Computed values

Compound; Symmetry; System; Theory; Remark; Result; measured
TiS; P-6m2, #187; under an applied pressure of 16 GPa; DFT-PBEsol; -; "average DOS within approximately ±0.2 eV of the Fermi level 0.152 states/eV per atom; Fermi velocity averaged over the Fermi surface 2.396 10⁵ m/s"; -
W5RuNi2; P-4m2; -; HSEsol; -; average DOS within approximately ±0.2 eV of the Fermi level 0.534 states/eV per atom; -
cubic BaNbO₃; -; (110) plane strained biaxially by -1%; DFT-r2SCAN; -; "average DOS within approximately ±0.2 eV of the Fermi level 0.248 states/eV per atom; strain energy per atom 2.994 meV atom⁻¹; mean in-plane stress σ_∥ (positive = tensile) -3.343 GPa"; -
Ti₂Ga; Cmcm, #63; shear strain of +4.5% between the [001] and [100] directions; mBEEF; doubtful: the average over energy may be far from the value at the Fermi level itself, and can even change the other way; average DOS within approximately ±0.2 eV of the Fermi level 0.931 states/eV per atom; -
Zr₂Ru₆C; Fm-3m, #225; -; mBEEF; -; average DOS within approximately ±0.2 eV of the Fermi level 0.717 states/eV per atom; -
Ti₂Co₂Al; Immm, #71; -; DFT-r2SCAN; -; average DOS within approximately ±0.2 eV of the Fermi level 0.594 states/eV per atom; -
Sn₂O; P4₂/mnm, #136; -; WC; -; average DOS within approximately ±0.2 eV of the Fermi level 0.427 states/eV per atom; -
Mo₂CrTaN₄; P-3m1, #164; in the Mo₂CrRuN₄ lattice; DFT-HSE06; -; "average DOS within approximately ±0.2 eV of the Fermi level 0.288 states/eV per atom; polycrystalline shear modulus in the Voigt-Reuss-Hill approximation 246.3 GPa; isotropic Young's modulus in the Voigt–Reuss–Hill (VRH) scheme 611.1 GPa; elastic constant C11 662.4 GPa; elastic constant C12 242.8 GPa; elastic constant C13 219.3 GPa"; -
Au₂Ag₃; R-3m, #166; -; DFT-r2SCAN; -; average DOS within approximately ±0.2 eV of the Fermi level 0.256 states/eV per atom; -
γ-MoC; -; (0001) plane strained biaxially by +0.75%; DFT-r2SCAN; -; "average DOS within approximately ±0.2 eV of the Fermi level 0.201 states/eV per atom; Fermi velocity averaged over the Fermi surface 5.791 10⁵ m/s; strain energy per atom 2.832 meV atom⁻¹; mean in-plane stress σ_∥ (positive = tensile) 5.738 GPa"; -
Heusler MnCo₂Ge; -; -; DFT-HSE06; -; "average DOS within approximately ±0.2 eV of the Fermi level 0.378 states/eV per atom; spin polarization ratio near the Fermi energy -11.30 %; highest spin magnetic moment among all atomic sites 3.597 μ_B"; ordered moment = 3.25 μB (for Mn, XMCD)
MnPt₂Al; Cmmm, #65; -; DFT-r2SCAN; not the ground state; "average DOS within approximately ±0.2 eV of the Fermi level 0.265 states/eV per atom; Fermi velocity averaged over the Fermi surface 7.382 10⁵ m/s; spin polarization ratio near the Fermi energy 14.09 %; highest spin magnetic moment among all atomic sites 4.118 μ_B; m_L (most magnetic element) 0.030 μ_B"; -
Pt₆GaGe; I-42m, #121; (001) plane strained biaxially by +0.8%; DFT-PBEsol; -; "average DOS within approximately ±0.2 eV of the Fermi level 0.531 states/eV per atom; strain energy per atom 1.228 meV atom⁻¹; mean in-plane stress σ_∥ (positive = tensile) 1.785 GPa"; -
WMo5; P-3m1; -; MS2; -; average DOS within approximately ±0.2 eV of the Fermi level 0.583 states/eV per atom; -
PbZn₄S₃Se₂; I4mm, #107; -; WC; -; average DOS within approximately ±0.2 eV of the Fermi level 0.096 states/eV per atom; -
YAg₅Al₂; I4/mmm, #139; -; DFT-PBEsol; -; average DOS within approximately ±0.2 eV of the Fermi level 0.323 states/eV per atom; -